## tetragonal TiGe in #129, keeping the TiCu lattice
DFT (PBEsol) results
mean distance to the nearest neighbour: 2.601 Å
mean distance from the Ge site to its 9 nearest neighbours: 2.659 Å

## Pb4Sn3Te7 in C2/m, +1% uniaxial strain along [100]
DFT (PBE) results
remark: doubtful
mean electron effective mass: 0.13 electron masses

## beta-MoGe2 in I4/mmm, +0.5% biaxial strain in the (001) plane
PET-OMat-S (machine-learned potential) results
remark: without LO-TO splitting
highest zone-center phonon frequency: 242 cm⁻¹

## orthorhombic zirconia (ZrO2) in #60
DFT (PBE) results
volume: 12.7 Å³ per atom
measured: ZrO2 (P21/c): volume = 11.72 Å³/atom (diffraction)

## orthorhombic KInSTe in #25
r2SCAN meta-GGA results
formation energy: -0.87 eV per atom

## monoclinic In8Te2Se3S3 in #8
r²SCAN+D3(BJ) results
hole mass (harmonic mean over directions): 0.262 m_e

## cubic strontium zirconate, at p = 5 GPa
DFT (PBE) results
volume: 14.1 Å³ per atom
measured: SrZrO3 (Pnma) at ambient pressure: volume = 13.79 Å³/atom (diffraction)

## trigonal VSnSe4 in #164, without spin polarization
PBE+D3(BJ) results
volume: 22.1 Å³ per atom

## tetragonal BaSr2Ge3O9 in #123
DFT (PBEsol) results
volume: 11.3 Å³ per atom

## tetragonal zinc germanium arsenide (ZnGeAs2) in #115
SevenNet-0 (machine-learned potential) results
shear modulus (Hill average): 18.09 GPa
Young's modulus (Hill average): 49.18 GPa
energy relative to the I-42d structure: 1.05 meV/atom
Poisson's ratio (Hill average): 0.359
longitudinal speed of sound in a polycrystal: 4.031 km/s
transverse speed of sound in a polycrystal: 1.888 km/s
measured: ZnGeAs2 (I-42d): transverse speed of sound = 2.73 km/s

## orthorhombic CrFePtNi in #25
r2SCAN meta-GGA results
volume: 12.9 Å³ per atom

## L12 LiAu3
DFT (PBEsol) results
density: 15.71 g/cm³
mean distance to the nearest neighbour: 2.817 Å
lattice constant a: 3.983 Å
mean distance from the Li site to its 12 nearest neighbours: 2.817 Å
measured: a = 3.973 Å (diffraction)